Calculated properties

At the PBEsol+U level, MgHgZnTe$_{3}$ (space group Imm2) (+2% uniaxial strain along [010]) shows a mean electron mass of 0.07 electron masses.
At the PBEsol level, In3AsSb2 (space group I-4m2) (+0.75% biaxial strain in the (001) plane) shows a lowest optical phonon at the zone centre (negative if imaginary) of 35.67 cm⁻¹.
According to PBE, a sheet of Ge2SSe (remark: doubtful: it relaxed to a cell whose proportions differ from the given one's by over 8%) has an electron affinity of 3.3 eV.
According to LDA, a free-standing 2D crystal of PtZrS$_{4}$ (on the lattice of HfZrS4) has an ionization potential of 6.5 eV.
At the PBE level, MnFePt$_{2}$ (space group I$\bar{4}$m2) (-1.5% uniaxial strain along [001], other dimensions held) shows a mean distance to the nearest neighbour of 2.670 Å, a shortest distance from Mn to its first shell of neighbours of 2.670 Å and a longest distance from Mn to its first shell of neighbours of 2.732 Å.
When Ga2S3 (Cc) is measured, the volume is 21.34 Å³/atom (294 K, diffraction). At the PBE level, Ga2S3 (space group R-3c) shows a volume of 19 Å³ per atom.
At the r²SCAN+rVV10 level, Ge$_{2}$BiSbTe$_{5}$ (space group R3m) (remark: doubtful: the gap is so narrow that the bands may be inverted) shows a mean electron mass of 0.31 electron masses.
According to MACE-MPA-0 (machine-learned potential), MgAl$_{2}$N$_{2}$ (space group R$\bar{3}$m) has a bulk modulus of 157 GPa.
According to PBEsol, In$_{2}$Ga$_{3}$AlSb$_{6}$ (space group P3m1) has a volume of 31 Å³ per atom.
According to r²SCAN, Pd3CuSn4 (space group P-3m1) (on the lattice of Au3CuSn4) (remark: without LO-TO splitting) has a top optical phonon of 198 cm⁻¹.
According to r²SCAN, ScAlB$_{2}$N$_{4}$ (space group Pm) has a theoretical band gap of 2.4 eV.
At the r²SCAN level, PtCo$_{2}$Si$_{6}$ (space group Immm) (remark: doubtful: it includes the strain energy of another functional's geometry) shows an energy of formation of -0.4 eV per atom.
According to PBE, Ru$_{5}$PdGe$_{2}$Si (space group Amm2) (remark: doubtful: it includes the strain energy of another functional's geometry) has an energy of formation of -0.1 eV per atom.
At the optB88-vdW level, ordered In$_{0.25}$Al$_{0.75}$As (space group R3m) shows a mean electron mass of 0.07 electron masses.
According to rSCAN, a free-standing 2D crystal of CdSe has a lowest optical phonon at the zone centre (negative if imaginary) of 31.76 cm⁻¹.
At the LDA level, InBi (space group Pmmn) shows a density of states at the Fermi level of 0.427 states/eV per atom and a mean Fermi velocity of 10.70 10⁵ m/s.